First-principles data

| crystal | symmetry | case | expt. | functional | remark | result |
|---|---|---|---|---|---|---|
| Sc2CaHfO6 | R3 | - | - | SevenNet-l3i5 (machine-learned potential) | - | bulk modulus 150 GPa |
| LaRu2Cd2B | P4/mmm | - | - | optB88-vdW | - | formation energy -0.13 eV per atom |
| BaCd2P2 | P-3m1 | - | - | r2SCAN | - | shear modulus (Hill average) 34.88 GPa; Young's modulus (Hill average) 86.82 GPa; elastic constant C11 109.0 GPa; elastic constant C12 31.61 GPa; elastic constant C13 31.98 GPa |
| AsF5 | I4/m | - | - | rev-vdW-DF2 | doubtful | lattice constant a 6.444 Å; mean distance to the nearest neighbour 1.775 Å; shortest distance from F to its first shell of neighbours 1.743 Å |
| Rb2Pd3Se4 | Fddd | +1.5% biaxial strain in the (001) plane | - | PBEsol | - | volume 26.7 Å³ per atom |
| Fe4Co | Fmmm | -1.5% uniaxial strain along [100] | - | PET-OMat-S (machine-learned potential) | - | volume 11.4 Å³ per atom |
| delta-TiCu | - | +2.4% uniaxial strain along [100] | unstrained TiCu (P4/mmm): volume 14.08 Å³/atom (diffraction) | PET-OMat-S (machine-learned potential) | - | volume 14.3 Å³ per atom |
| Mo3WSe8 | Pmm2 | -0.75% biaxial strain in the (010) plane | - | PBE+D3(BJ) | - | volume 19.5 Å³ per atom |
| HfVS4 | Pc | - | - | PBE | - | mean distance from the V site to its 7 nearest neighbours 2.483 Å |
| TaNb2CN2 | P-6m2 | +4.5% biaxial strain in the (0001) plane, other dimensions held | - | PET-MAD-S 1.6 (machine-learned potential) | - | energy relative to the unstrained cell 87.02 meV/atom; mean in-plane stress, positive in tension 25.79 GPa |
| Au2In | P6_3/mmc | - | - | PET-MAD-S 1.6 (machine-learned potential) | - | formation energy -0.09 eV per atom |
| GaI3 | - | free-standing 2D crystal | - | HSE06+D3(BJ) | - | calculated smallest direct gap 2.352 eV |
| SnGe3Si2N8 | Pm | +4.5% shear strain between [001] and [010] | - | HSE06 | - | calculated smallest direct gap 3.710 eV |
| Zn2SeTe | P3m1 | - | - | Stillinger-Weber (force field) | - | volume 25.6 Å³ per atom |
| Ga2AlN3 | P3m1 | P3m1 order with 33% unlike pairs | Ga2AlN3 (alloy, P63mc): band gap 4.09 eV (film, photoluminescence peak) | PBE | - | calculated band gap 2.50 eV |
| Si3Ge5 | P3m1 | - | - | PBEsol | - | density 4.265 g/cm³; mean distance to the nearest neighbour 2.407 Å; lattice constant a 3.942 Å; lattice constant c 12.94 Å; mean distance from the Si site to its 4 nearest neighbours 2.402 Å |
| MnTe | P63/mmc | - | ordered moment 4.62 μB (for Mn, at 2 K, by neutron diffraction, on a single crystal) | r2SCAN | - | largest spin moment on one atom 4.001 μB |
| BaO6BrCl | Cc | - | - | MACE-MPA-0+D3(BJ) (machine-learned potential) | - | lowest optical phonon at the zone centre (negative if imaginary) 55.87 cm⁻¹ |
| Ni3Sn2Bi2 | C2/m | - | - | PBE | doubtful: the k-mesh, or the interpolation on it, may be too coarse | density of states within about 0.2 eV of the Fermi level 0.448 states/eV per atom |
| HfTi2N3 | P-3m1 | - | - | PET-OMat-S (machine-learned potential) | - | formation energy -1.77 eV per atom |
| Ga2AlP2Sb | Imm2 | - | - | PBEsol | without LO-TO splitting | highest zone-center phonon frequency 407 cm⁻¹ |
| NaZn3Al | P6/mmm | - | - | PET-MAD-S 1.6 (machine-learned potential) | - | volume 17.3 Å³ per atom |
| BiSb3Te6 | R-3m | - | BiSb3Te6 (alloy, R-3m): shear modulus 20 GPa (ultrasonic pulse-echo), Poisson's ratio 0.28 (ultrasonic pulse-echo); Bi0.5Sb1.5Te3 (alloy, R-3m): Young's modulus 42 GPa (polycrystal, hot pressed, PEM) | PET-OMat-S+D3(BJ) (machine-learned potential) | - | shear modulus (Hill average) 15.65 GPa; Young's modulus (Hill average) 40.65 GPa; highest zone-centre vibration of the computed cell 158.4 cm⁻¹; energy relative to the Pm order -0.027 meV/atom; Poisson's ratio (Hill average) 0.299 |
| hexagonal Na3Sb | - | - | formation enthalpy -0.53 eV/atom (298 K, thermochemical tables) | LDA | - | formation energy -0.48 eV per atom |